DFT results

crystal; space group; case; theory; remark; result; expt.
trigonal Sn3Ge2Si7; P3m1, no. 156; +2% biaxial strain in the (11-20) plane, other dimensions held; HISS+SOC; -; theoretical VBM–CBM gap 0.7 eV; -
Ni2CuSn; Fm-3m; -3% biaxial strain in the (111) plane; LDA; -; "average DOS within approximately ±0.2 eV of the Fermi level 0.484 states/eV per atom; Fermi-surface average of vF 6.707 10⁵ m/s; ΔE vs. the undeformed cell 25.34 meV per atom; avg. in-plane stress (+ = tension) -10.86 GPa"; -
orthorhombic ZnSr2PAs; Cmc21, no. 36; -; PBEsol; without LO-TO splitting; highest optical phonon frequency at Γ 260 cm-1; -
tetragonal PbO2; I41/amd, no. 141; +3% biaxial strain in the (100) plane, other dimensions held; HSEsol; -; "ΔE vs. the undeformed cell 24.20 meV per atom; avg. in-plane stress (+ = tension) 7.791 GPa"; -
orthorhombic Mo3Ta; Immm, no. 71; +2% uniaxial strain along [001], other dimensions held; PBEsol; -; theoretical VBM–CBM gap 0.0 eV; -
rhombohedral Ni5Ti2; R-3m, no. 166; -; PBEsol; -; cell volume per atom 12 Å^3/atom; -
triclinic CuLiMgGeSTe3; P1, no. 1; -; r2SCAN; -; ΔEf -0.6 eV per atom; -
Chevrel-phase Mo3S4; -; -; LAK; doubtful: it includes the strain energy of another functional's geometry; ΔEf -0.8 eV per atom; -
orthorhombic GaB3N2As2; Pmm2, no. 25; -; rev-vdW-DF2; -; cell volume per atom 15 Å^3/atom; -
RhIn3; P42/mnm; +2.25% biaxial strain in the (110) plane; MS-B86bl; -; average DOS within approximately ±0.4 eV of the Fermi level 0.354 states/eV per atom; -
triclinic C5H6N2O4; P-1, no. 2; +3% biaxial strain in the (010) plane; HSE06+D3; -; cell volume per atom 10 Å^3/atom; unstrained C5H6N2O4 (P-1): volume = 9.88 Å³/atom (293 K, diffraction)
rhombohedral ordered Sn0.4Si0.2Ge0.4; R3m, no. 160; -; PBEsol; -; cell volume per atom 27 Å^3/atom; -
tetragonal Cd2GeSe4; I-42m, no. 121; -; MACE-MPA-0 (machine-learned potential); -; ΔEf -0.5 eV per atom; -
tetragonal Zn2MnCaBaAs2O2; I4mm, no. 107; -; SevenNet-0 (machine-learned potential); -; bulk modulus K 58 GPa; -
monoclinic C13H10N4O5; C2, no. 5; at 2 GPa; rVV10; doubtful; effective mass of electrons 2.81 m_0; -
tetragonal CoRu3NbTi3; P4mm, no. 99; -; BLYP; -; average DOS within approximately ±0.2 eV of the Fermi level 0.847 states/eV per atom; -
tetragonal ZnAuNi2; P4/mmm, no. 123; -; HISS; doubtful: the cell isn't fully relaxed; minimum optical phonon frequency ω_min at the Γ point (imaginary modes negative) 108.2 cm-1; -
tetragonal CeSeF; P4/nmm, no. 129; on the lattice of CeSF; PBEsol; -; "electron spin polarization in an energy window around EF 94.90 %; highest spin moment of any atom 0.852 Bohr magnetons"; -
tetragonal ordered NaIn0.5Al0.5Se2; I-4, no. 82; -; LDA+SOC; -; theoretical VBM–CBM gap 1.7 eV; -
orthorhombic CoMo5Ta2; Pmmm, no. 47; -; PBEsol; -; "average DOS within approximately ±0.2 eV of the Fermi level 0.645 states/eV per atom; electron spin polarization in an energy window around EF -5.10 %; Hill-averaged shear modulus GH 106.5 GPa; Young's modulus (Voigt–Reuss–Hill average) 280.3 GPa; highest spin moment of any atom 1.190 Bohr magnetons; Poisson's ratio (Voigt–Reuss–Hill average) 0.317"; -
rhombohedral ZnGaInO4; R3m, no. 160; +3% biaxial strain in the (11-20) plane; r²SCAN+D4; -; hole conductivity effective mass (directional harmonic mean) 1.170 m_0; -
hexagonal BiF3; P63/mmc, no. 194; at 7.5 GPa; HSE06; -; ΔV/V0 -5.157 %; -
tetragonal Cu5MgO6; P4mm, no. 99; at 3 GPa; r²SCAN+rVV10; -; cell volume per atom 11 Å^3/atom; -
tetragonal Pt9MnHf2; P4/mmm, no. 123; spins alternating (100) planes; PBEsol; -; cell volume per atom 15 Å^3/atom; -
orthorhombic Sn3Ag2Ni2; Amm2, no. 38; -; r2SCAN; -; "average DOS within approximately ±0.2 eV of the Fermi level 0.501 states/eV per atom; Hill-averaged shear modulus GH 20.06 GPa; Young's modulus (Voigt–Reuss–Hill average) 55.54 GPa; Poisson's ratio (Voigt–Reuss–Hill average) 0.384; vL (polycrystal) 3.525 km s⁻¹; transverse elastic wave velocity in the polycrystal 1.529 km s⁻¹"; -
YNi2Pb; P63/mmc; -; PET-OMat-S (machine-learned potential); -; bulk modulus K 99 GPa; -
orthorhombic GaZn3Sr4; Pmm2, no. 25; -; rVV10; doubtful: it includes the strain energy of another functional's geometry; ΔEf -0.3 eV per atom; -
orthorhombic Mo4WNb2; Fmm2, no. 42; +3.6% uniaxial strain along [010]; PET-OMAD-S (machine-learned potential); -; cell volume per atom 16 Å^3/atom; -
rhombohedral ordered In0.2Al0.8P0.8As0.2; R3m, no. 160; on the lattice of GaAl4P4As; HSE06; -; "average distance from each atom to its closest neighbor 2.354 angstrom; mean distance d_avg of the 4 nearest atoms from the In site 2.465 angstrom"; -
tetragonal Mn4WTi5; P4/mmm, no. 123; at 4 GPa; LDA; -; average DOS within approximately ±0.2 eV of the Fermi level 1.124 states/eV per atom; -
tetragonal Fe5Nb4Ge; P4/mmm, no. 123; -; PBEsol; -; "reflectivity at 589 nm 60.87 %; refractive index n (λ = 589 nm) 4.100; extinction coefficient κ (λ = 589 nm) 3.988; refractive index n (λ = 193 nm) 1.052; extinction coefficient κ (λ = 193 nm) 2.749"; -
orthorhombic ordered In0.5Ga0.5P0.5Sb0.5; Pmmm, no. 47; -; PBEsol; -; "average DOS within approximately ±0.2 eV of the Fermi level 0.484 states/eV per atom; Fermi-surface average of vF 8.527 10⁵ m/s"; -